{"formula": "ordered Ba₀.₅Sr₀.₅O", "sg": "P3̄m1", "xc": "DFT-HSE06", "calculated energy band gap [eV]": 4.04}
{"formula": "Cs₃PSeS₂", "sg": "Cm", "case": "33% unlike-species pairs, Cm ordering", "xc": "DD-RSH-CAM", "calculated energy band gap [eV]": 3.89}
{"formula": "C₉H₃Br₂NO₂S", "sg": "C2/c", "xc": "r2SCAN+D4", "electron band mass [m_e]": 6.05}
{"formula": "C₁₈H₁₀Cl₂O₂S₂", "sg": "P1̄", "case": "ε_[100] = -1.5%, uniaxial", "xc": "HSE06+D3", "mean atomic volume [A^3/atom]": 11.4, "experiment": "unstrained C18H10Cl2O2S2 (P-1): volume 11.20 Å³/atom (130 K, diffraction)"}
{"formula": "TaNb₆", "sg": "I4/mmm", "case": "+2.4% (001) biaxial strain, out-of-plane dimension fixed", "xc": "SG4", "density of states within about 0.2 eV of the Fermi energy [states/eV per atom]": 1.633}
{"formula": "SeTe", "sg": "C2/m", "case": "+2% equibiaxial strain in (001)", "xc": "r2SCAN+D3(BJ)", "first-shell Te bond distance (max.) [Å]": 3.041, "lattice strain perpendicular to the (001) planes [%]": -3.113}
{"formula": "Hf₂Co₃Ge", "sg": "P6₃/mmc", "xc": "DFT-HSE06", "remark": "doubtful: it includes the strain energy of another functional's geometry", "enthalpy of formation [eV/atom]": -0.18}
{"formula": "Mg₃VNi₄", "sg": "R3̄m", "case": "-2.4% axial strain along [112̄0] at fixed cross-section", "xc": "SevenNet-l3i5 (machine-learned potential)", "strain energy per atom [meV per atom]": 4.537, "uniaxial stress (tension positive) [GPa]": -4.528}
{"formula": "C₁₂H₁₂N₂S₂", "sg": "P1̄", "case": "P = 3 GPa", "xc": "r2SCAN+D3(BJ)", "electron band mass [m_e]": 1.04}
{"formula": "Au3Cu3P2S8", "sg": "P1", "case": "on the lattice of Ag3Cu3P2S8", "xc": "DFT-PBEsol", "electron band mass [m_e]": 0.32}
{"formula": "Cu₂ZnSnS₂Se₂", "sg": "P1", "case": "50% unlike-species pairs, P1 ordering", "xc": "DFT-PBEsol", "energy relative to the ordered C2 structure [meV per atom]": 4.137}
{"formula": "MgSc₂Te₄", "sg": "Ama2", "xc": "v2-sregTM", "orientationally averaged effective hole mass (harmonic average) [m_e]": 1.538}
{"formula": "Rh₇Sn₃", "sg": "C2/m", "case": "+3% axial strain along [010] at fixed cross-section", "xc": "DFT-PBEsol", "density of states within about 0.2 eV of the Fermi energy [states/eV per atom]": 0.748, "strain energy per atom [meV per atom]": 11.72, "uniaxial stress (tension positive) [GPa]": 7.898}
{"formula": "LuPdAl", "sg": "Pnma", "case": "ε_[001] = +1.5%, uniaxial", "xc": "DFT-HSE06", "calculated energy band gap [eV]": 0.00}
{"formula": "O3-NaCoO₂", "case": "ε_[11̄00] = +1%, uniaxial", "xc": "DFT-PBEsol", "strain energy per atom [meV per atom]": 0.750, "uniaxial stress (tension positive) [GPa]": 2.798}
{"formula": "Sr₄AuHg₃", "sg": "Pmm2", "xc": "DFT-r2SCAN", "θ_D^el [K]": 124.6}
{"formula": "CH₃N₃O₂Se", "sg": "P1̄", "xc": "DSH", "calculated energy band gap [eV]": 7.15}
{"formula": "Ti₅Ga", "sg": "Cmmm", "case": "at the lattice parameters of Ti₅Sn", "xc": "PBEsol+DMFT", "calculated energy band gap [eV]": 0.00}
{"formula": "chalcopyrite CdGeP₂", "case": "+4.5% (001) biaxial strain, out-of-plane dimension fixed", "xc": "M06-SX", "calculated energy band gap [eV]": 1.12, "experiment": "unstrained CdGeP2 (I-42d): band gap 1.8 eV"}
{"formula": "rhombohedral BN", "case": "shear strain of +3% between the [11̄00] and [112̄0] directions", "xc": "rVV10", "strain energy per atom [meV per atom]": 8.662, "stress in shear [GPa]": 10.26}
{"formula": "Rb₂Al₂Se₃S", "sg": "Pm", "xc": "DFT-r2SCAN", "enthalpy of formation [eV/atom]": -1.37}
{"formula": "RuCu₂O₂F₄", "sg": "C2/m", "case": "at the lattice parameters of RuAg₂O₂F₄", "xc": "SOGGA11-X", "onset of the high-absorption region (α ≥ 10/μm) [eV]": 3.157, "R at 589 nm [%]": 21.26, "589 nm refractive index": 2.712, "k at 589 nm": 0.000, "193 nm refractive index": 1.579, "k at 193 nm": 0.571}
{"formula": "Cs2TeO2F4", "sg": "I4/mmm", "xc": "HSE06+BSE", "ground-state direct-exciton binding energy [eV]": 3.095, "E_X (lowest bright state) [eV]": 2.826}
{"formula": "UNiSb", "sg": "P6₃/mmc", "xc": "DFT-HSE06", "remark": "doubtful: it includes the strain energy of another functional's geometry", "enthalpy of formation [eV/atom]": -0.50}